Computed values

When La2O2Br (No. 129) is calculated with r2SCAN+rVV10, the density is 5.56 g/cm³, the energy above competing phases is 23 meV/atom, the cohesive energy is 6.36 eV/atom and the states at Fermi level is 0.23 per eV per atom.
We ran HSE06 on MnF3 (P6/m) and found that its narrowing of the HSE06 gap on aligning the spins is 1.16 eV and its HSE06 gap with parallel spins is 2.17 eV.
When Ra2SrUO6 (No. 87) is calculated with TASK, the theoretical excess of the least direct gap over the band gap in TASK is 0.01 eV.
We ran r2SCAN on K3Np4O12 (P4mm) and found that its density is 6.85 g/cm³.
When TaFeCo2 (No. 225) is calculated with r2SCAN, the magnetic moment is 1.58 μB per atom.
When NaOsO3 (Pnma) is calculated with PBE, the magnetic moment is 0.00 μB per atom.
When Ca4FeO5 (No. 166) (transition: Néel) is calculated with r2SCAN+U+rVV10 fit to orders, the mean-field Néel temperature by the fit to orders is 88 K, the Curie-Weiss temperature by the fit to orders is 87 K, the magnon bandwidth by the fit to orders is 17 meV and the magnon speed by the fit to orders is 0.4 km/s.
We ran r2SCAN on YNi (Pm-3m) and found that its shear modulus is 39 GPa and its Young's modulus is 101 GPa.
We ran r2SCAN+rVV10 on AgGaSnSe4 (No. 82) and found that its formation energy is -0.47 eV per atom.
When Hf5FeTe2 (I4/mcm) is calculated with r2SCAN+rVV10, the magnetic moment is 0.29 μB per atom.
When K2B11C (No. 107) is calculated with r2SCAN, the formation energy is -0.13 eV per atom.
Experiment gives PbTiO3 (tetragonal, P4mm) a density of 7.94 g/cm³ (calculated from crystal structure). We ran r2SCAN+rVV10 on PbTiO3 (Fd-3m) and found that its density is 7.55 g/cm³, its energy above competing phases is 213 meV/atom, its cohesive energy is 5.70 eV/atom and its states at Fermi level is 0.41 per eV per atom.
We ran r2SCAN+rVV10 on La4BiO4I (No. 65) and found that its magnetic moment is 0.00 μB per atom.
Experimentally, Li2SiO3 (Cmc21) has a volume of 9.83 Å³/atom (298 K, diffraction). We ran the RPA on the volume (on PBEsol's orbitals) on Li2SiO3 (No. 36) and found that its volume by the RPA is 9.86 Å³ per atom.
When HfVF6 (Fm-3m) is measured, the volume is 16.25 Å³/atom (diffraction). When HfVF6 (No. 225) is calculated with r2SCAN, the volume is 16.8 Å³ per atom.
We ran PBE on K2PtAs2 (Cmcm) (no spin) and found that its volume is 28.6 Å³ per atom.
When TlFeBr3 (Imma) is calculated with r2SCAN, the largest atomic moment is 3.49 μB and the magnetisation is 0.00 T.
When Li2BaHfSi2O8 (No. 12) is calculated with HSE06, the formation energy is -2.94 eV per atom.
We ran HSE06 on CsAuICl2 (No. 139) and found that its volume is 39.0 Å³ per atom.
When CdPoO3 (Pna21) is calculated with r2SCAN+rVV10, the volume is 14.2 Å³ per atom.
When CaTiGe3O9 (No. 188) is calculated with r2SCAN+rVV10, the formation energy is -2.36 eV per atom.
When 2H-MoTe2 (P63/mmc) is calculated with r2SCAN, the shear modulus is 21 GPa and the Young's modulus is 50 GPa.
When Y4CO2Se2 (No. 166) is calculated with r2SCAN, the electronic permittivity by r2SCAN is 7.85.
When SrCaSi2N4 (No. 7) is calculated with r2SCAN, the formation energy is -1.40 eV per atom.
We ran optB86b-vdW on PdSBr (No. 12) and found that its magnetic moment is 0.00 μB per atom.
We ran PBE on Ni2SiAs (No. 11) and found that its formation energy is -0.35 eV per atom.
When TlU2Se6 (Immm) is calculated with r2SCAN, the formation energy is -1.19 eV per atom.
Experimentally, Ba2LaRuO6 (P-1) has a volume of 15.59 Å³/atom (diffraction). We ran HSE06 on Ba2LaRuO6 (No. 148) and found that its volume is 15.5 Å³ per atom.
We ran r2SCAN on La6Mn4P4O7 (No. 8) and found that its density is 5.55 g/cm³, its energy above competing phases is 54 meV/atom and its cohesive energy is 5.85 eV/atom.
We ran r2SCAN0 on NaTaF6 (No. 225) and found that its volume is 18.0 Å³ per atom.
We ran r2SCAN on GdMg3Hg4 (No. 229) and found that its magnetic moment is 0.97 μB per atom.
We ran HSE06 on BaCa2N2 (P-3m1) and found that its theoretical band gap is 2.07 eV.